First-principles data

## MoSe2Te2Zr (P3m1)
PBE results
density of states within about 0.4 eV of the Fermi level: 0.446 states/eV per atom

## Al12MoTa2W (Pmmm), neutral V_Al defect (site 2 of 6), 32-atom supercell
PBEsol results
remark: doubtful
density of states within about 0.4 eV of the Fermi level: 0.299 states/eV per atom

## osmium (Cmcm)
PBE results
density of states within about 0.4 eV of the Fermi level: 0.625 states/eV per atom
Drude plasma energy (mean over directions): 8.357 eV
resistivity times mean free path, ρλ (mean over directions): 5.605 10⁻¹⁶ Ω m²

## Ni7Si4 (P-6m2)
LAK results
density of states within about 0.4 eV of the Fermi level: 0.479 states/eV per atom

## Nb2C (P-3m1), neutral C vacancy, 27-atom cell
revPBE results
density of states within about 0.4 eV of the Fermi level: 0.598 states/eV per atom

## B4CrMo2Ti (Amm2), neutral V_Mo defect, 24-atom supercell
r2SCAN results
density of states within about 0.4 eV of the Fermi level: 0.435 states/eV per atom

## fcc gold
PBE results
density of states within about 0.4 eV of the Fermi level: 0.312 states/eV per atom
shear modulus (Hill average): 18.61 GPa
Young's modulus (Hill average): 53.47 GPa
elastic constant C11: 155.1 GPa
elastic constant C12: 133.1 GPa
elastic constant C44: 26.46 GPa
lab value: shear modulus = 28.5 GPa (polycrystal, hard-drawn), Young's modulus = 77 GPa (298 K, commercial purity), C11 = 186 GPa (fcc, single crystal, 298 K), C12 = 157 GPa (fcc, single crystal, 298 K), C44 = 42 GPa (fcc, 298 K)

## IrSi4Ti3 (Pm)
PBEsol results
density of states within about 0.4 eV of the Fermi level: 0.546 states/eV per atom

## NbWMo2S8 (Pmm2), Sb substituting for Mo (site 1 of 2), 1 in 4
GFN1-xTB (tight binding) results
remark: doubtful: it relaxed to a cell whose proportions differ from the given one's by over 8%
density of states within about 0.4 eV of the Fermi level: 0.297 states/eV per atom

## HfSe2TaTe2 (Pm), Br_Se defect (next to 2 Hf and 1 Ta), substituted fraction x = 1/8
PBE+D3(BJ) results
density of states within about 0.4 eV of the Fermi level: 0.416 states/eV per atom

## C2Hf3N2Zr (Pmm2)
PBEsol results
density of states within about 0.4 eV of the Fermi level: 0.200 states/eV per atom

## NbWSe4 (P-6m2), Cl substituting for Se (next to 3 W), 25% Cl
LDA results
density of states within about 0.4 eV of the Fermi level: 0.679 states/eV per atom

## NbC (F-43m), Sb substituting for Nb, 1 in 16
PBE results
density of states within about 0.4 eV of the Fermi level: 0.479 states/eV per atom

## Ge2Ni2Th (I4/mmm), +0.75% biaxial strain in the (001) plane, indexed on the ordered cell
AM05 results
density of states within about 0.4 eV of the Fermi level: 0.635 states/eV per atom

## AlIn (P4/mmm)
PBEsol results
density of states within about 0.4 eV of the Fermi level: 0.444 states/eV per atom

## C2TaZr (P4/mmm)
rev-vdW-DF2 results
density of states within about 0.4 eV of the Fermi level: 0.265 states/eV per atom

## GeSiTi (F222), neutral V_Ti defect (next to 4 Ge and 6 Si), 36-atom supercell
PBEsol results
density of states within about 0.4 eV of the Fermi level: 0.432 states/eV per atom

## tetragonal WSi2 (I4/mmm), V substituting for W, under -2.4% of biaxial strain in the (001) plane, 1 in 9
RPBE results
density of states within about 0.4 eV of the Fermi level: 0.178 states/eV per atom

## HfN3TiZr (P3m1), W_Zr defect, substituted fraction x = 1/4
PBEsol results
density of states within about 0.4 eV of the Fermi level: 0.355 states/eV per atom

## L10-ordered FePt
PBEsol results
remark: not the ground state
density of states within about 0.4 eV of the Fermi level: 1.067 states/eV per atom
largest spin moment on one atom: 2.818 μB
lab value: ordered moment = 2.8 μB (for Fe, by neutron diffraction, on a bulk sample)

## MoW7 (P-4m2), Zr_W defect (site 2 of 3), x_Zr = 7.14%
PBEsol results
density of states within about 0.4 eV of the Fermi level: 0.512 states/eV per atom

## hcp elemental magnesium (P6_3/mmc), neutral H_i defect, 36-atom supercell
PBE results
density of states within about 0.4 eV of the Fermi level: 0.386 states/eV per atom

## CGe2Si2Sn (Cm)
LDA results
density of states within about 0.4 eV of the Fermi level: 0.156 states/eV per atom

## β-MgPd3 (Pm-3m)
r2SCAN+SOC results
density of states within about 0.4 eV of the Fermi level: 0.767 states/eV per atom

## CoRh (R-3m)
r2SCAN+rVV10 results
density of states within about 0.4 eV of the Fermi level: 1.016 states/eV per atom
spin polarisation near the Fermi level: -56.90 %
largest spin moment on one atom: 2.189 μB

## NbSi4TaTi2 (Pmmm), neutral Nb_Si defect (site 2 of 2), 32-atom supercell
PBEsol results
density of states within about 0.4 eV of the Fermi level: 0.585 states/eV per atom

## Ge2Sn (P3m1)
PBE results
density of states within about 0.4 eV of the Fermi level: 0.095 states/eV per atom

## Al3Cu2Ru (Pmma)
WC results
density of states within about 0.4 eV of the Fermi level: 0.306 states/eV per atom

## FeAg (P4/mmm)
PW91 results
density of states within about 0.4 eV of the Fermi level: 0.887 states/eV per atom
spin polarisation near the Fermi level: -65.82 %
largest spin moment on one atom: 2.827 μB
Drude plasma energy (mean over directions): 6.723 eV
Drude plasma energy (in the basal plane): 6.685 eV
Drude plasma energy (along c): 6.798 eV

## Al4MnNi3 (P4/mmm)
PBEsol results
density of states within about 0.4 eV of the Fermi level: 0.472 states/eV per atom
spin polarisation near the Fermi level: -13.94 %
shear modulus (Hill average): 84.17 GPa
Young's modulus (Hill average): 215.7 GPa
elastic constant C11: 250.6 GPa
elastic constant C12: 119.1 GPa

## N5Nb4Ta (Amm2)
LAK results
density of states within about 0.4 eV of the Fermi level: 0.087 states/eV per atom

## CHfN3Zr3 (Pmmm), neutral V_Hf defect, 32-atom supercell
r2SCAN results
density of states within about 0.4 eV of the Fermi level: 0.226 states/eV per atom